ordered NbS₀.₅Se₁.₅ (P3m1) was studied in GFN1-xTB (tight binding) (remark: without LO-TO splitting), where its highest optical phonon frequency at Γ equals 317 cm-1.
Within PET-MAD-S 1.6 (machine-learned potential), ordered Ge₀.₅Si₀.₅O₂ (C2) (uniaxial strain ε = +1.5% along [100]) is found to have a V/N of 15.5 Å^3/atom.
Experiment gives TiN (Fm-3m) a bulk modulus of 292 GPa. osbornite (TiN) was studied in PBEsol, where its bulk modulus B0 equals 303 GPa.
ZnZr2NiIn (Cmmm) was studied in PET-OMat-S (machine-learned potential), where its ΔEf equals -0.42 eV atom⁻¹.
CuPt-ordered In₀.₅Ga₀.₅Sb (R3m) was studied in PBEsol, where its V/N equals 31.6 Å^3/atom.
Within PBEsol, SrPbS3 (R3m) is found to have a V/N of 23.7 Å^3/atom.
When unstrained KHF2 (I4/mcm) is measured, a = 5.668, c = 6.801 Å (X-ray diffraction). When unstrained KHF2 (tetragonal, I4/mcm) is measured, the density is 2.37 g/cm³ (298 K). α-KHF₂ (I4/mcm) (uniaxial strain ε = +0.75% along [110]) was studied in PBEsol, where its unit-cell parameter a equals 5.639 Å, its c-axis lattice parameter equals 6.731 Å, its mass per unit volume equals 2.424 g/cm3, its average nearest-neighbor distance equals 1.546 Å, its min. H–1NN distance equals 1.148 Å and its maximum distance from H to its first-shell neighbors equals 1.148 Å.
Within PET-OMat-S+D3(BJ) (machine-learned potential), K₂TeO₃ (P-3) ((0001) biaxial strain, ε = -3%) is found to have an energy relative to the unstrained structure of 8.686 meV/atom and a mean in-plane normal stress in the tension-positive convention of -2.374 GPa.
AgIn (R-3m) was studied in revPBE, where its electronic density of states near the Fermi level (within about 0.2 eV) equals 0.334 states/eV per atom.
Within PBE+D3, an isolated sheet of CdPbO₂ (under an in-plane biaxial strain of +1%) is found to have a reciprocal of the direction-averaged inverse hole effective mass of 0.599 mₑ, an energy relative to the unstrained structure of 1.566 meV/atom and an average in-plane stress (tensile positive) of 0.554 N/m.
Within SevenNet-0 (machine-learned potential), TiNbSe₄ (P-6m2) (remark: doubtful: it includes the strain energy of another functional's geometry) is found to have a ΔEf of -0.96 eV atom⁻¹.
Within PBE+D3(BJ), Janus SnSSe (P3m1) is found to have a ΔEf of -0.44 eV atom⁻¹.
Y₆ScInN₈ (C2/m) (uniaxial strain ε = +3% along [100]) was studied in SCAN, where its calculated minimum direct band gap equals 1.054 eV.
hexagonal Laves phase NbFe₂ was studied in PBEsol, where its total magnetic moment per atom equals 0.72 μ_B/atom.
Within revPBE+D3(BJ), Sr₂BN₂Br (R-3m) ((0001) biaxial strain, ε = -3%) is found to have an energy relative to the unstrained structure of 11.55 meV/atom and a mean in-plane normal stress in the tension-positive convention of -2.968 GPa.
When IrO2 (P42/mnm) is measured, the volume is 10.68 Å³/atom (diffraction). Within MACE-MPA-0 (machine-learned potential), anatase IrO₂ is found to have a V/N of 12.9 Å^3/atom.
When unstrained CuWO4 (P-1) is measured, the volume is 11.10 Å³/atom (diffraction). CuWO₄ (P-1) (uniaxial strain ε = -0.5% along [010]) was studied in PBE, where its V/N equals 11.9 Å^3/atom.
Within GFN1-xTB (tight binding), Bi₃SbTe₆ (R3m) ((0001) biaxial strain, ε = -0.8%) is found to have an energy relative to the unstrained structure of 0.708 meV/atom and a mean in-plane normal stress in the tension-positive convention of -0.471 GPa.
ordered GeS₀.₅Te₀.₅ (P4/mmm) (at 1.5 GPa) was studied in r2SCAN, where its V/N equals 22.7 Å^3/atom.
Within WC, Bi₂ScFeO₆ (Cm) is found to have a maximum local spin moment of 3.825 μ_B.
Experimentally, Sn (I41/amd) has a volume of 27.05 Å³/atom (diffraction). Within PBE, Sn (Pm-3m) is found to have a V/N of 29.5 Å^3/atom.
Within r2SCAN, Na12Au2CuAgO8 (Amm2) is found to have a ΔEf of -1.19 eV atom⁻¹.
La₂YLuO₆ (P3m1) (uniaxial strain ε = +0.5% along [0001]) was studied in PBE, where its energy relative to the unstrained structure equals 0.079 meV/atom and its uniaxial normal stress (compression negative) equals 0.524 GPa.
Within LDA, vacancy-ordered double perovskite Cs2TeCl6 (Fm-3m) is found to have a reciprocal of the direction-averaged inverse hole effective mass of 1.610 mₑ.
Within LDA, Zn4WO7 (F-43m) is found to have an average nearest-neighbor distance of 1.907 Å.
Within PBEsol, Y2Sc3N5 (C2/m) is found to have a V/N of 12.5 Å^3/atom.
Within PBE, CrMoCN (P-6m2) (at 8 GPa) is found to have an electronic density of states near the Fermi level (within about 0.2 eV) of 0.360 states/eV per atom.
Within PBE+D3, Al3PAs2 (Imm2) (-1% uniaxial strain along [010]) is found to have a calculated minimum direct band gap of 1.652 eV.
TlFe₃O₆ (P2/c) was studied in PBE+U, where its unit-cell parameter a equals 5.641 Å, its lattice parameter b equals 9.130 Å, its c-axis lattice parameter equals 5.273 Å and its lattice parameter β (conventional cell) equals 105.5 deg.
Pb₃S₂Se (I4/mmm) (under biaxial strain of +2.4% in the (001) plane, other dimensions fixed) was studied in PBE, where its reciprocal of the direction-averaged inverse hole effective mass equals 0.170 mₑ, its energy relative to the unstrained structure equals 12.09 meV/atom and its mean in-plane normal stress in the tension-positive convention equals 2.751 GPa.
Within r2SCAN, KLuS₂ (R-3m) ((10-10) biaxial strain, ε = +3%) is found to have a calculated minimum direct band gap of 3.542 eV.
Within PBEsol, Eu2CrMnBi4 (Imm2) is found to have a total magnetic moment per atom of 0.04 μ_B/atom.